Calculated properties

rVV10 gives HfZrPtS6 (P3m1) a mean atomic volume of 21.7 Å3/atom.

DFT-HSE06 gives Pt₂CuAl (P4/mmm, No. 123) a mean atomic volume of 13.8 Å3/atom.

GFN1-xTB (tight binding) predicts that Ga3AlN4 (P3m1) (+1.2% biaxial strain in the (0001) plane) has a mean atomic volume of 13.0 Å3/atom.

PET-OMat-S (machine-learned potential) predicts that B3P2Sb (Imm2) has a mean atomic volume of 13.6 Å3/atom.

DFT-r2SCAN gives In₂Ga₃As₄Sb (I4̄m2, No. 119) a mean atomic volume of 26.2 Å3/atom.

SevenNet-0+D3(BJ) (machine-learned potential) gives Al₂Sn₄O₁₁ (P1̄, No. 2) a mean atomic volume of 12.7 Å3/atom.

SevenNet-0 (machine-learned potential) gives CaLu₂AlO (P4/mmm, No. 123) a mean atomic volume of 20.1 Å3/atom.

DFT-PBEsol predicts that SrGeCl (R3̄m, No. 166) has a mean atomic volume of 27.8 Å3/atom.

MS-PBEl gives TiNb2Ru3 (P4/mmm) a mean atomic volume of 15.3 Å3/atom.

DFT-r2SCAN predicts that CrRh₂Sn (I4/mmm, No. 139) (ε_[110] = -1%, uniaxial) has a mean atomic volume of 15.1 Å3/atom.

MS-B86bl predicts that Zr3Pt2 (P-3m1) has a mean atomic volume of 21.3 Å3/atom.

DFT-PBEsol gives Rb₂SiH₆ (Fm3̄m, No. 225) a mean atomic volume of 14.2 Å3/atom.

DFT-PBEsol gives TiWVC₃ (P3m1, No. 156) a mean atomic volume of 9.6 Å3/atom.

DFT-r2SCAN gives Mg₃V₂O₈ (Cmce, No. 64) (under biaxial strain of +1.5% in the (100) plane) a mean atomic volume of 11.2 Å3/atom.

DFT-PBEsol gives Ti₂WIn (P4/mmm, No. 123) a mean atomic volume of 17.0 Å3/atom.

In experiments on unstrained GaSe (P63/mmc), the volume is 24.13 Å³/atom (diffraction). r2SCAN+D3(BJ) predicts that γ′-GaSe (R-3m) (-1.5% biaxial strain in the (0001) plane) has a mean atomic volume of 24.0 Å3/atom.

DFT-r2SCAN predicts that FrK₃I₄ (Cmmm, No. 65) has a mean atomic volume of 49.2 Å3/atom.

GAM gives In2Ga2As3Sb (P3m1) (at 1.5 GPa) a mean atomic volume of 28.7 Å3/atom.

DFT-HSE06 predicts that HfAu₅ (P6̄2m, No. 189) has a mean atomic volume of 17.9 Å3/atom.

DFT-r2SCAN gives Co5Pd (P-3m1) (at 5 GPa) a mean atomic volume of 11.4 Å3/atom.

rVV10 gives Hf2SSe2Te (Pm) a mean atomic volume of 26.9 Å3/atom.

vdW-DF3-opt1 gives RhPd (P3̄m1, No. 164) a mean atomic volume of 14.3 Å3/atom.

EAM (force field) predicts that Ti3WPd2 (Cmmm) (remark: doubtful: it relaxed to a cell whose proportions differ from the given one's by over 8%) has a mean atomic volume of 16.9 Å3/atom.

DFT-r2SCAN gives Sr2PdCu (R3m) (-3% biaxial strain in the (11-20) plane) a mean atomic volume of 31.0 Å3/atom.